DFT results

| Compound | Space group | Functional | Result | experiment |
|---|---|---|---|---|
| triclinic NdAc₃Be₄O₁₀ | P1 | DFT (r2SCAN) | mass density 7.88 g/cc; E_compound − E_competing phases 11 meV per atom | - |
| rhombohedral SnF₃ | R-3c | r2SCAN+rVV10 | total magnetic moment per atom 0.00 Bohr magnetons per atom | - |
| tetragonal TiCu₃Si | P4/nmm | DFT (r2SCAN) | total magnetic moment per atom 0.00 Bohr magnetons per atom | - |
| tetragonal Cu₂InAlSe₄ | I-4 | DFT (r2SCAN) | volume 23.1 Å3/atom | - |
| rhombohedral CaLa₂Si₂S₂ | R-3m | r2SCAN with the coupling to phonons | linear specific heat coefficient at the r2SCAN level 6.79 mJ/(mol K²) | - |
| orthorhombic RbSnBi | C222₁ | DFT (r2SCAN) | shear modulus of elasticity 8 GPa; elastic modulus 20 GPa | - |
| CuCl2 | Pnnm | r2SCAN+rVV10 | volume 21.1 Å3/atom | CuCl2 (C2/m): volume 21.92 Å³/atom (diffraction) |
| BaIr2Sn2 | P4/nmm | SCAN | total magnetic moment per atom 0.00 Bohr magnetons per atom | - |
| tetragonal Ca₄SnTe₅ | I4/m | r2SCAN+rVV10 | calculated energy gap 1.45 eV | - |
| monoclinic Li₂BiSbSe₄ | P2/m | hybrid DFT (HSE06) | calculated smallest direct band-gap energy Eg,dir 1.25 eV | - |
| trigonal KZnGa₃P₄ | P3m1 | DFT (r2SCAN) | volume 21.4 Å3/atom | - |
| orthorhombic LaSmZr₂O₇ | Imma | DFT (r2SCAN) | shear modulus of elasticity 93 GPa; elastic modulus 236 GPa | - |